## LiBaCl3 in Pnma
r²SCAN0 results
average volume per atom: 24.5 A^3/atom

## La1 N4 Ta5 in P2_1/m
DFT (r2SCAN) results
average volume per atom: 13.7 A^3/atom

## Nb3Mn in Immm
DFT (r2SCAN) results
average volume per atom: 16.1 A^3/atom

## Cu2 Ho2 O5 in Pna2_1
DFT (r2SCAN) results
average volume per atom: 12.9 A^3/atom
measured: volume = 13.10 Å³/atom (diffraction)

## B2 Cu1 Ta2 in Pmmn
DFT (r2SCAN) results
average volume per atom: 11.4 A^3/atom

## O5 Pt1 Zn3 in P6_3/mmc
DFT (r2SCAN) results
average volume per atom: 11.6 A^3/atom

## Be7 C2 N2 in R3m
DFT (r2SCAN) results
average volume per atom: 6.8 A^3/atom

## calcium scandate in Cmcm
DFT (r2SCAN) results
average volume per atom: 11.8 A^3/atom
measured: CaSc2O4 (Pnma): volume = 11.80 Å³/atom (diffraction)

## Cu3 O4 Ru1 in C2/m
DFT (r2SCAN) results
average volume per atom: 11.3 A^3/atom

## Ag3 Nb1 S5 Zr1 in P1
r²SCAN+rVV10 results
average volume per atom: 20.6 A^3/atom

## ruthenium dioxide in P4_2/mnm
DFT (r2SCAN) results
average volume per atom: 10.5 A^3/atom
measured: volume = 10.46 Å³/atom (diffraction)

## F2 O5 Rb2 Sr1 Tc2 in I4/mmm
DFT (r2SCAN) results
average volume per atom: 14.5 A^3/atom